DFT results

Task: estimate the MACE-MPA-0 (machine-learned potential) result for NaNdBiI [#123].
Answer: K0 35 GPa

Measurements on FePt (P4/mmm) at ambient pressure find a net moment of 1.7 μB/atom.
Q: What does DFT-PBE give for L10 FePt [P4/mmm] (at 20 GPa)?
A: The magnetic moment is 1.57 μB/atom.

Q: What does DFT-r2SCAN give for RuPtAgAl [F-43m]?
A: The calculated energy band gap is 0.00 eV.

Q: What does SevenNet-l3i5 (machine-learned potential) give for Hf2S [P63/mmc] (-2.4% biaxial strain in the (0001) plane)?
A: The elastic strain energy is 12.56 meV per atom and the mean in-plane normal stress in the tension-positive convention is -4.215 GPa.

Task: estimate the DFT-PBEsol result for silver gallium ditelluride [#31].
Answer: DOS within ~0.4 eV of EF 0.124 states/eV per atom and energy relative to the I4̄2d ordering 56.79 meV per atom

Task: estimate the DFT-PBE result for Rb2SrPbBr6 [P21/c].
Answer: hole conductivity effective mass (directional harmonic mean) 0.509 m_0

As measured, GaN (F-43m) has a highest zone-centre phonon of 552 cm⁻¹.
Q: What does DFT-PBE give for B1 gallium mononitride (remark: without LO-TO splitting)?
A: The ω_max(Γ) is 206 cm-1.

Task: estimate the DFT (LDA) result for barium titanium trisulfide [#160].
Answer: θD from elastic constants 341.6 K